DFT results

Calculations on monoclinic CuCo2AlO4 (No. 12) with DFT (PBE) yield a mean density of states in a window of roughly ±0.2 eV centred on E_F of 0.347 states/eV per atom.
Calculations on monoclinic PtPdTe4 (No. 12) ((001)-plane biaxial strain: -0.8%) with optB88-vdW yield a mean density of states in a window of roughly ±0.2 eV centred on E_F of 0.447 states/eV per atom.
With PBE+U, we obtain for orthorhombic CaTiO3 (No. 38) an average volume per atom of 12.0 Å^3/atom. In experiments on CaTiO3 (Pnma), the volume is 11.18 Å³/atom (diffraction).
With PET-OMAD-S (machine-learned potential), we obtain for Ti3PtAl4 (Pm) (remark: without LO-TO splitting) an ω_max(Γ) of 374 cm⁻¹.
With DFT (PBE), we obtain for zinc-blende SiGe (No. 216) ((110)-plane biaxial strain: +2.4%) a strain energy per atom of 13.36 meV/atom and an average in-plane normal stress (+ tensile, − compressive) of 3.894 GPa.
With DFT-LDA, we obtain for trigonal YF3 (No. 164) (external pressure of 12 GPa) a calculated lowest direct band-gap energy E_dir of 7.549 eV.
With DFT-LDA, we obtain for 1T-TiSe2 (biaxially strained by +2% in the (0001) plane, cell otherwise fixed) a min. optical phonon freq. at Γ (imag. as negative) of 140.8 cm⁻¹.
With DFT-LDA, we obtain for Cs2RbSn3I9 (P-3m1) an E_form of -1.22 eV per atom.
Calculations on trigonal Ga2NP (No. 156) ((0001)-plane biaxial strain: -1%) with revPBE yield a mean density of states in a window of roughly ±0.2 eV centred on E_F of 0.086 states/eV per atom.
With HSE06@PBE, we obtain for rhombohedral AlGaO3 (No. 155) a calculated lowest direct band-gap energy E_dir of 5.968 eV. In experiments on AlGaO3 (alloy, R-3c), the band gap is 6.45 eV (film, XPS energy-loss onset).
With GFN1-xTB (tight binding), we obtain for fcc Cu an average volume per atom of 14.0 Å^3/atom. Experiment gives Cu (Fm-3m) a volume of 11.81 Å³/atom (diffraction).
With DFT (PBE), we obtain for trigonal LaYS3 (No. 156) (uniaxially strained by +1.2% along [0001]) an average volume per atom of 25.3 Å^3/atom.
Calculations on orthorhombic AlGaB2N4 (No. 38) (uniaxially strained by -2% along [001]) with PW91 yield a hole effective mass (harmonic mean over directions) of 0.641 m₀.
Calculations on tetragonal CrFeHgZn (No. 99) with SevenNet-0 (machine-learned potential) (remark: not the ground state) yield a Voigt–Reuss–Hill shear modulus of 31.60 GPa, a modulus of elasticity (Hill average) of 87.05 GPa, an elastic stiffness c11 of 145.2 GPa, an elastic stiffness c12 of 121.5 GPa, an elastic stiffness c13 of 102.5 GPa and an elastic stiffness c33 of 131.0 GPa.
With DFT (PBEsol), we obtain for triclinic Hf3ZrTi2N6 (No. 2) ((001)-plane biaxial strain: -0.8%) (remark: doubtful: it relaxed to a cell whose proportions differ from the given one's by over 8%) a mean density of states in a window of roughly ±0.4 eV centred on E_F of 0.353 states/eV per atom, a strain energy per atom of 2.107 meV/atom and an average in-plane normal stress (+ tensile, − compressive) of -4.034 GPa.
Calculations on hexagonal KSnP (No. 186) (constrained to the KSnAs lattice) with DFT (PBEsol) yield a compression modulus of 21 GPa.